Within r2SCAN+rVV10, InTe [P-6m2] is found to have an enthalpy of formation of -0.44 eV per atom. In experiments on InTe (I4/mcm), the formation enthalpy is -71.2 kJ/mol (298.15 K, direct synthesis in a calorimetric bomb).
Within r2SCAN+rVV10, a Tl₃CsF₄(101̄) slab [Pm] is found to have a surface energy of 0.22 J/m2.
Within r2SCAN, CuCoO2 [P63/mmc] is found to have an atomic volume of 9.8 Å^3/atom. In experiments on CuCoO2 (R-3m), the volume is 10.05 Å³/atom (diffraction).
The (1-11) surface of Zn7Ge(SH)8Cl8 [P1] was studied in r2SCAN, where its surface energy equals 0.24 J/m2.
CsLaV2O7 [P63/mmc] was studied in r2SCAN, where its atomic volume equals 22.1 Å^3/atom.
Within r2SCAN, an AuPd₂Zr₆(001) slab [I4/mmm] is found to have a work function Φ of 4.66 eV.
Within r2SCAN+rVV10, HfGeTe [P4/nmm] is found to have a volumetric mass density of 9.92 g/cc, a decomposition energy ΔE_d (compound minus competing phases) of 14 meV/atom, a cohesive energy of 5.18 eV per atom and a Fermi-level density of states of 0.12 per eV per atom. In the lab, it shows a density of 9.88 g/cm³ (tetragonal, X-ray density).
Pb26BeS27 [R3m] was studied in r2SCAN, where its volumetric mass density equals 7.23 g/cc, its decomposition energy ΔE_d (compound minus competing phases) equals 21 meV/atom and its cohesive energy equals 3.56 eV per atom.
MgCa₂SeS₂ [P3m1] was studied in r2SCAN, where its volumetric mass density equals 3.10 g/cc, its decomposition energy ΔE_d (compound minus competing phases) equals 39 meV/atom and its cohesive energy equals 4.50 eV per atom.
Bi₄O₇ [P1̄] was studied in r2SCAN+rVV10, where its enthalpy of formation equals -1.26 eV per atom.
Pt₆La₄CaNaAs₆ [R3̄] was studied in r2SCAN, where its rigidity modulus equals 38 GPa and its E-modulus equals 101 GPa.
Lu2MgO4 [Fd-3m] was studied in r2SCAN, where its rigidity modulus equals 73 GPa and its E-modulus equals 186 GPa.